Benchmark for Cu2CoSnSe4 (I-42m)

Density. Calculations give 5.77 g/cm³ with r2SCAN+rVV10, 5.59 g/cm³ with DFT (PBE), 5.69 g/cm³ with DFT (r2SCAN) and 5.889 g/cm³ with DFT (PBEsol). Experiment gives 5.66 g/cm³ (tetragonal, X-ray density) and 5.6699 g/cm³ (tetragonal, calculated from X-ray cell).

Lattice constant c. Calculations give 11.28 Å with DFT (r2SCAN) and 11.03 Å with DFT (PBEsol). Experiment gives 11.329 Å (tetragonal), 11.332 Å (stannite, powder XRD) and 11.33 Å (295 K, powder XRD).

Transverse speed of sound. Calculations give 2.17 km/s with DFT (r2SCAN). In the lab it is 1.991 km/s (stannite, ceramic, 97% dense, 300 K, ultrasonic).

Debye temperature. Calculations give 256 K with DFT (r2SCAN). In the lab it is 236 K (stannite, ceramic, 97% dense, 300 K, from elastic constants, ultrasonic).

Lattice thermal conductivity at 300 K. Calculations give 7.5 W/(m K) with DFT (r2SCAN). Measurements give 1.6 W/(m K) (thermal conductivity, polycrystal, 97% dense, 298 K, laser flash with Dulong-Petit heat capacity).

Young's modulus. Calculations give 70.8 GPa with DFT (r2SCAN). Experiment gives 60.2 GPa (polycrystal, 97% dense, from ultrasonic speeds of sound).